First-principles data

Ni2SnSb (space group P-6m2) was studied in vdW-DF3-opt2, where its volume per atom equals 16.9 Å³ per atom.

In6Al2O (space group Fm-3m) was studied in r²SCAN+rVV10, where its volume per atom equals 22.2 Å³ per atom.

Within GGA-PBEsol, Zn6S2TeSe3 (space group P1) (+1.5% uniaxial strain along [001]) is found to have a volume per atom of 22.2 Å³ per atom.

Within GGA-PBEsol, Mg6IrAg2 (space group P-3m1) (remark: without LO-TO splitting) is found to have a highest phonon wavenumber at q = 0 (without LO–TO splitting) of 298 1/cm.

Within HSE, ScCoIr2B2 (space group Cccm) ((010) plane strained biaxially by -2%) is found to have a computed energy gap of 0.00 eV.

Within r²SCAN, BaAuSi3 (space group I4mm) is found to have a phonon contribution to the basal-plane electrical resistivity at 300 K of 13.86 μΩ-cm, a ρph(300 K) along c of 73.55 μΩ-cm, a λep of 0.412 and an electronic MFP λe (T = 300 K) of 10.39 nm.

BaSnN2 (space group I-42d) was studied in PBEsol+D3(BJ)-ATM, where its formation enthalpy equals -0.51 eV per atom.

Within WC, CoNiAg (space group I4mm) is found to have a magnetic moment of 0.77 μ_B/atom.

RbNaHgF6 (space group P312) (keeping the CsNaHgF6 lattice) was studied in GGA-PBEsol, where its lowest zone-center optical phonon frequency (negative if imaginary) equals -44.05 1/cm.

AgGeSb (space group P213) was studied in LDA (remark: doubtful), where its electronic density of states near the Fermi level (within about 0.4 eV) equals 0.522 states/eV per atom.

Sc2InAlN4 (space group R-3m) ((0001) plane strained biaxially by -0.75%) was studied in PET-OMAD-S (machine-learned potential), where its mean κ_lat (T = 300 K) equals 10.07 W/mK, its in-plane (⊥ c) lattice thermal conductivity at 300 K equals 12.12 W/mK, its c-axis phonon thermal conductivity κph at T = 300 K equals 5.968 W/mK and its mean phonon thermal conductivity κph at 300 K, excluding phonon-isotope scattering equals 10.08 W/mK.

Within GGA-PBEsol, CuMgZnAlTe4 (space group I-4) is found to have a B0 of 49 GPa.

Within rMGGAC, Ba4PtP (space group P2/m) ((010) plane strained biaxially by +0.5%) is found to have an electronic density of states near the Fermi level (within about 0.2 eV) of 0.605 states/eV per atom.

ZrMoS2SeTe (space group P1) was studied in HSE03, where its computed energy gap equals 0.00 eV.

Within GGA-PBEsol, BaSnWO6 (space group P312) (keeping the SrSnWO6 lattice) is found to have a lowest zone-center optical phonon frequency (negative if imaginary) of 65.15 1/cm, an orientationally averaged electronic relative permittivity εr,∞ of 4.326, an orientationally averaged refractive index in the long-wavelength limit of 2.080 and a birefringence n∥ − n⊥ relative to the optic axis of -0.263.

Within r²SCAN, TaNi2Al (space group Fm-3m) ((001) plane strained biaxially by -0.5%) is found to have a volume per atom of 13.0 Å³ per atom.

Within TASK, Li4GaBr5 (space group I4/m) is found to have a direction-averaged hole mass mh (harmonic mean) of 0.512 mₑ.

Zr3GeO8 (space group P-43m) was studied in MVS (remark: doubtful), where its direction-averaged hole mass mh (harmonic mean) equals 2.866 mₑ.

CrC4 (space group P4/mnc) was studied in r²SCAN, where its computed energy gap equals 0.00 eV.

Within r²SCAN+D3(BJ), ZnIn2SiN4 (space group I-42m) is found to have a lowest zone-center optical phonon frequency (negative if imaginary) of 146.4 1/cm, an orientationally averaged electronic relative permittivity εr,∞ of 5.959 and an orientationally averaged refractive index in the long-wavelength limit of 2.441.

YOF (yttrium oxyfluoride) (space group Pnma) was studied in HSE06+BSE, where its ground-state direct-exciton binding energy equals 0.857 eV, its lowest dipole-allowed exciton energy equals 6.550 eV and its refractive index n at 589 nm with electron-hole interaction equals 1.867. Experimentally, YOF (orthorhombic) has a refractive index of 1.76 (at 589 nm).

Within GGA-PBEsol, ZnNiCu (space group Imma) is found to have a longitudinal wave velocity of the polycrystalline aggregate of 5.029 km s⁻¹, a polycrystalline transverse sound velocity of 2.367 km s⁻¹ and a Debye temperature from elastic constants of 344.6 K.

orthorhombic copper germanate (space group Pmma) was studied in rVV10 (remark: not the ground state), where its volume per atom equals 12.3 Å³ per atom. In experiments on it, the volume is 11.95 Å³/atom (diffraction).

Within SevenNet-0+D3(BJ) (machine-learned potential), ordered Hf0.25Ti0.75Se2 (space group P1) (remark: doubtful: it relaxed to a cell whose proportions differ from the given one's by over 8%) is found to have a Voigt–Reuss–Hill shear modulus of 22.28 GPa, a Young's modulus (Voigt–Reuss–Hill average) of 59.53 GPa, a highest Γ-point phonon frequency of the simulation cell of 243.8 1/cm, an energy of mixing ΔE_mix (reference states: HfSe2 and TiSe2, both in space group P21/c) of 7.606 meV atom⁻¹, a Poisson's ratio (Hill) of 0.336 and a longitudinal wave velocity of the polycrystalline aggregate of 3.722 km s⁻¹.

Within PET-MAD-S 1.6 (machine-learned potential), ordered HfGa0.5Al1.5 (space group R-3m) is found to have a B0 of 119 GPa.

NaSnP (space group P3m1) was studied in r²SCAN, where its formation enthalpy equals -0.39 eV per atom.

K2NiF4-type rubidium tetrafluorozincate (space group I4/mmm) was studied in r²SCAN, where its computed energy gap equals 5.16 eV.

CsKCd2OSe2 (space group Cm) was studied in GGA-PBEsol, where its direction-averaged hole mass mh (harmonic mean) equals 0.608 mₑ, its Voigt–Reuss–Hill shear modulus equals 12.61 GPa, its Young's modulus (Voigt–Reuss–Hill average) equals 32.00 GPa, its highest Γ-point phonon frequency of the simulation cell equals 553.7 1/cm, its energy of mixing ΔE_mix (reference states: Cs2Cd2OSe2 and K2Cd2OSe2, both in space group C2/m) equals 6.214 meV atom⁻¹ and its Poisson's ratio (Hill) equals 0.269.

Within PET-OMat-S+D3(BJ) (machine-learned potential), Li2YScSeS3 (space group Pm) is found to have a volume per atom of 18.8 Å³ per atom.

Within GGA-PBEsol, Ba2Mg2TeSe3 (space group Pm) is found to have an orientationally averaged electronic relative permittivity εr,∞ of 6.946 and an orientationally averaged refractive index in the long-wavelength limit of 2.635.

Within SevenNet-0+D3(BJ) (machine-learned potential), KMgPCl6 (space group P312) (+3.6% biaxial strain in the (10-10) plane, other dimensions held) is found to have an elastic strain energy of -45.05 meV atom⁻¹ and a direction-averaged in-plane stress σip (positive for tension) of 0.164 GPa.

Within GGA-PBEsol, CrIr5 (space group P-62m) is found to have a single-crystal elastic constant C33 of 702.1 GPa, a single-crystal elastic constant C44 of 130.7 GPa, a Poisson's ratio (Hill) of 0.295, a longitudinal wave velocity of the polycrystalline aggregate of 5.440 km s⁻¹, a polycrystalline transverse sound velocity of 2.933 km s⁻¹ and a Debye temperature from elastic constants of 408.3 K.